{"formula": "Co2AsO3Cl", "sg": "Ama2", "xc": "r2SCAN+U", "volume [Å³ per atom]": 19}
{"formula": "CaCdO2", "sg": "Pmmm", "xc": "HSE06", "calculated band gap [eV]": 2.6, "observed": "Cd0.5Ca0.5O (alloy, Fm-3m): optical gap = 2.83 eV"}
{"formula": "Lu2HfO4S", "sg": "Cmcm", "xc": "r²SCAN", "density [g/cm³]": 9.43, "energy above competing phases [meV/atom]": 99, "cohesive energy [eV/atom]": 7.15}
{"formula": "W2Mo3Te6Cl6", "sg": "P1", "xc": "r2SCAN+rVV10", "energy of formation [eV per atom]": -0.6}
{"formula": "YNiB2", "sg": "Cmcm", "xc": "r²SCAN", "density [g/cm³]": 6.06, "energy above competing phases [meV/atom]": 100, "cohesive energy [eV/atom]": 5.80, "states at Fermi level [per eV per atom]": 0.37}
{"formula": "Pd5Bi", "sg": "Cmme", "xc": "r²SCAN", "calculated band gap [eV]": 0.0}
{"formula": "CsCa2Br5", "sg": "I4/mcm", "xc": "r²SCAN", "energy of formation [eV per atom]": -2.2}
{"formula": "Li2MnN2", "sg": "Ibam", "xc": "r²SCAN", "largest atomic moment [μB]": 1.55, "magnetisation [T]": 0.00}
{"formula": "RbKCu2F6", "sg": "P4/nbm", "xc": "r²SCAN", "calculated least direct gap [eV]": 1.48}
{"formula": "TeOF2", "sg": "P21", "xc": "r²SCAN", "density [g/cm³]": 4.91, "energy above competing phases [meV/atom]": -10, "cohesive energy [eV/atom]": 3.54}
{"formula": "Cs2HfF6", "sg": "P-3m1", "xc": "HSEsol", "calculated least direct gap [eV]": 9.53, "density [g/cm³]": 5.36, "energy above competing phases [meV/atom]": -29}
{"formula": "MoTe3", "sg": "Imm2", "xc": "r2SCAN+D4", "volume [Å³ per atom]": 39}
{"formula": "BaAuBi", "sg": "P63/mmc", "xc": "HSE06", "density [g/cm³]": 9.10, "energy above competing phases [meV/atom]": -136}
{"formula": "Si2B11O10S7", "sg": "P-3", "xc": "r²SCAN", "energy of formation [eV per atom]": -1.6}
{"formula": "Li2Sr2BN3", "sg": "R-3m", "xc": "r2SCAN+rVV10", "density [g/cm³]": 3.54, "energy above competing phases [meV/atom]": 74, "cohesive energy [eV/atom]": 4.42}
{"formula": "KBe2H5", "sg": "P6mm", "case": "compare: mixture", "xc": "BEEF-vdW against the same mixture", "energy in BEEF-vdW above the mixture of its competing phases [meV per atom]": -3}
{"formula": "CoPdF6", "sg": "R-3", "xc": "r2SCAN+U fit to orders", "magnon bandwidth by the fit to orders [meV]": 6, "Curie-Weiss temperature by the fit to orders [K]": 22, "spin-wave stiffness by the fit to orders [meV Å²]": 27}
{"formula": "Ca3MnN3H", "sg": "P63/m", "case": "double counting: fixed, kelvin: 600", "xc": "PBEsol+DMFT at 600 K with a fixed double counting, paramagnetic", "mass enhancement by DMFT": 1.9, "electronic heat capacity coefficient γ by DMFT, per formula unit [mJ/(mol K²)]": 49.0, "paramagnet's largest lasting local moment along one axis by DMFT [μB]": 1.0, "largest instantaneous local moment along one axis by DMFT [μB]": 1.93}
{"formula": "K2LiYF6", "sg": "Fm-3m", "xc": "HSE06", "calculated least direct gap [eV]": 9.10}
{"formula": "Ni2F5", "sg": "Cmmm", "xc": "r2SCAN+U", "calculated band gap [eV]": 0.0}
{"formula": "LiCuCr2Se4", "sg": "R3m", "xc": "r2SCAN+rVV10", "net moment [μB per atom]": 0.8}
{"formula": "trirutile Cr2TeO6", "xc": "HSE06", "narrowing of the HSE06 gap on aligning the spins [eV]": 0.41, "HSE06 gap with parallel spins [eV]": 3.08}
{"formula": "cuprite Cu2O", "case": "compare: mixture", "xc": "PBEsol", "volume in PBEsol [Å³ per atom]": 12.55, "formation energy in PBEsol [eV per atom]": -0.380, "observed": "volume = 12.96 Å³/atom (diffraction), formation enthalpy = -39.8 kcal/mol (298 K)"}
{"formula": "HgZn2Cl6", "sg": "C2/m", "xc": "r2SCAN+rVV10", "density [g/cm³]": 4.39, "energy above competing phases [meV/atom]": 54, "cohesive energy [eV/atom]": 2.51}